Calculated properties

* TiTaSi2 (space group P2/m): DFT-r2SCAN mean distance from the Si site to its 12 nearest neighbours 2.788 Å
* La2Si2O7 (lanthanum disilicate) (space group C2/m): LDA+U volume 14.2 Å³ per atom; vs experiment: La2Si2O7 (P-1): volume = 13.17 Å³/atom (diffraction)
* TiAuZn2 (space group P4/mmm): DFT-r2SCAN density 10.03 g/cm³, mean distance to the nearest neighbour 2.772 Å, lattice constant a 3.921 Å, lattice constant c 4.044 Å, mean distance from the Zn site to its 12 nearest neighbours 2.802 Å
* HfNiCuIn (space group F-43m): DFT (LDA) lowest optical phonon at the zone centre (negative if imaginary) 135.2 cm⁻¹
* L10 PtMn, +1.6% [001] uniaxial strain: rev-vdW-DF2+SOC magnetic moment 0.00 μB per atom
* BaLa2YRu (space group P4/mmm): MACE-MPA-0 (machine-learned potential) volume 36.1 Å³ per atom
* 2H-SnS2 (space group P-3m1), +0.8% biaxial strain in the (10-10) plane: BEEF-vdW lowest optical phonon at the zone centre (negative if imaginary) 184.8 cm⁻¹
* CaIr2SiGe (space group I4mm), (100) biaxial strain, ε = -1%: DFT-HSE06 (remark: without LO-TO splitting) highest zone-center phonon 423 cm⁻¹
* CdTi (space group P-6m2): DFT-PBEsol phonon-limited resistivity at 300 K 67.1 μΩ cm
* Cd3Be3S2Se4 (space group P3m1): DFT-PBEsol elastic constant C13 42.67 GPa, elastic constant C33 151.8 GPa, elastic constant C44 20.75 GPa, Poisson's ratio (Hill average) 0.327, longitudinal speed of sound in a polycrystal 4.418 km/s, transverse speed of sound in a polycrystal 2.241 km/s
* Mg2SiO4 (magnesium orthosilicate) (space group P-3m1), -1.2% [1-100] uniaxial strain: SevenNet-l3i5 (machine-learned potential) energy relative to the unstrained cell 0.620 meV/atom, uniaxial stress, positive in tension -1.559 GPa
* Sc2AlN (space group P63/mmc): DFT-PBEsol volume 15.8 Å³ per atom
* K2PoI6 (space group I4/m): vdW-DF volume 48.2 Å³ per atom
* Pb5Si3 (space group Cm), on the lattice of Sn5Si3: DFT-r2SCAN mean distance to the nearest neighbour 2.620 Å, mean distance from the Pb site to its 4 nearest neighbours 2.703 Å
* MgZn5O6 (space group P3m1): DFT-HSE06 theoretical band gap 2.75 eV
* MgO (space group Fm-3m), +2.25% uniaxial strain along [111]: WC energy relative to the unstrained cell 4.835 meV/atom, uniaxial stress, positive in tension 7.396 GPa